Calculated properties

Q: What does PBEsol+SOC give for Au₃Bi (Fm3̄m)?
A: The average band velocity magnitude at EF is 7.634 10⁵ m/s.

Experimentally, unstrained BN (F-43m) has an electronic permittivity of 4.5.
Q: What does revPBE+D3(BJ) give for zinc-blende BN ((001) biaxial strain, ε∥ = -2.4%, ε⊥ = 0)?
A: The mean clamped-ion dielectric constant is 4.579.

Q: What does PBE give for TiGe2O6 (C222)?
A: The heat of formation is -2.1 eV per atom.

Task: estimate the MACE-MPA-0 (machine-learned potential) result for Mg₇Hf (Fm3̄m).
Answer: longitudinal sound velocity vl (polycrystalline) 4.676 km/s, transverse acoustic velocity vT in polycrystalline form 2.521 km/s and elastic Debye temperature θD 296.1 K

Task: estimate the PET-OMat-S (machine-learned potential) result for zinc-blende AlP (F4̄3m).
Answer: volume per atom 21 Å³ per atom

Q: What does PET-OMat-S (machine-learned potential) give for NbMoN2 (P-6m2)?
A: The volume per atom is 11 Å³ per atom.

Task: estimate the LDA result for MgZnO₂ (P3m1) ((112̄0) biaxial strain, ε = +1%).
Answer: volume per atom 12 Å³ per atom

Task: estimate the EAM (force field) result for Co₂AgCu (P2/m).
Answer: B0 141 GPa